Simulation summary

When a sheet of VSn2S6 (C2/m) (2 layers) is calculated with DFT-PBE, the magnetic moment is 0.1 μB/atom.
When L10 FeNi (P4/mmm) is calculated with DFT (LDA), the magnetic moment is 1.7 μB/atom. When FeNi (alloy, Fm-3m) is measured, the saturation moment per atom is 1.64 μB (magnetic induction).
We ran DFT-PBE on Sr2CoNiO5 (P4/mmm) and found that its magnetic moment is 0.5 μB/atom.
When Fe2RuCo3Ni6 (Cm) is calculated with DFT-PBEsol, the magnetic moment is 1.0 μB/atom.
When the rutile vanadium(IV) oxide(001) surface (4.2 Å film) is calculated with WC, the magnetic moment is 0.1 μB/atom.
When the B20 manganese silicide(001) surface (9.0 Å film) is calculated with DFT-PBEsol, the magnetic moment is 0.8 μB/atom.
We ran DFT-PBE on the half-Heusler NiMnSb(110) surface (6.3 Å film) and found that its magnetic moment is 1.3 μB/atom.
When the (010) surface of Co4SiGe (P21/m) (5.6 Å film) is calculated with DFT-PBEsol, the magnetic moment is 0.7 μB/atom.
When Cu2Sb-type dimanganese arsenide is calculated with DFT-PBEsol, the magnetic moment is 1.7 μB/atom.
When the (111) surface of Co (Fd-3m) (9.4 Å film) is calculated with DFT-PBE, the magnetic moment is 1.7 μB/atom.
When a sheet of chromium sulfur bromide (CrSBr) is calculated with DFT (LDA), the magnetic moment is 1.0 μB/atom.
We ran DFT-PBEsol on NiCu (P4/nmm) (remark: doubtful) and found that its magnetic moment is 0.2 μB/atom.
We ran DFT-r2SCAN on VGeSn (Fdd2) and found that its magnetic moment is 0.3 μB/atom.
When the (110) surface of B2 CoTi (Pm-3m) (6.3 Å film) is calculated with vdW-DF2, the magnetic moment is 0.0 μB/atom.
We ran PBE+U on β-manganese(II) pyrovanadate (C2/m) and found that its magnetic moment is 0.9 μB/atom.
We ran DFT-r2SCAN on the NiAs-type chromium(II) telluride(11-20) surface (8.1 Å film) and found that its magnetic moment is 2.0 μB/atom.
When the (010) surface of PtNiCu2 (C2/m) (7.9 Å film) is calculated with optB88-vdW, the magnetic moment is 0.1 μB/atom.
When a sheet of CrRu2O6 is calculated with DFT-PBE (remark: doubtful), the magnetic moment is 0.3 μB/atom.
We ran DFT-PBEsol on FeB-type manganese monoboride and found that its magnetic moment is 0.9 μB/atom. In the lab, it shows a saturation moment per atom of 0.96 μB.
When the CoCu(100) surface (C2/m) (16.4 Å film) is calculated with DFT-PBE, the magnetic moment is 0.8 μB/atom.
We ran DFT (LDA) on the TiVO4(100) surface (Cmmm) (9.6 Å film) and found that its magnetic moment is 0.2 μB/atom.
When Al6VGaO12 (R3) is calculated with SCAN, the magnetic moment is 0.1 μB/atom.
We ran DFT-PBEsol on the (001) surface of Fe2CoNi (Cmcm) (8.2 Å film) and found that its magnetic moment is 2.0 μB/atom.
When a sheet of Mn2P2As3Cl3 (P31m) (1 layer) is calculated with DFT-PBEsol, the magnetic moment is 0.8 μB/atom.